DFT results

Calculations on MgBi2O4 (C2/m) (pressurized to 1.5 GPa) with GGA-PBEsol yield a calculated E_g of 1.49 eV. With GGA-PBEsol, we obtain for HfTiMo2Si4 (Pmm2) (pressurized to 1.5 GPa) a calculated E_g of 0.00 eV. With HSE06 hybrid DFT, we obtain for AlGaN2 (P-3m1) a calculated E_g of 3.09 eV. With HSE06 hybrid DFT, we obtain for CsBe4As3 (P4/mmm) a calculated E_g of 1.14 eV. With PBE0, we obtain for ScYAl2O6 (P-3m1) a calculated E_g of 6.41 eV. Calculations on AlCuS2 (R-3m) with HSE06 hybrid DFT yield a calculated E_g of 2.55 eV. When AlCuS2 (I-42d) is measured, the band gap is 3.5 eV (optical absorption and thermoreflectance). Calculations on SrLaGaO4 (I4mm) (on the lattice of SrLaAlO4) with HSE06 hybrid DFT yield a calculated E_g of 4.67 eV. Calculations on KAu2PSe4 (I222) with HSE06 hybrid DFT yield a calculated E_g of 2.13 eV. Calculations on NbGeC2 (P3m1) (under biaxial strain of +1% in the (0001) plane) with GGA-PBEsol yield a calculated E_g of 0.00 eV. With HSE06+D3(BJ), we obtain for S2I (C2/m) a calculated E_g of 1.55 eV. With GW (G0W0 from HSE06), we obtain for rhombohedral Ba2BiSbO6 (+1% biaxial strain in (0001), no Poisson relaxation) a calculated E_g of 3.31 eV. Calculations on Ta2IrO6 (P-3m1) with HSE06 hybrid DFT yield a calculated E_g of 0.00 eV.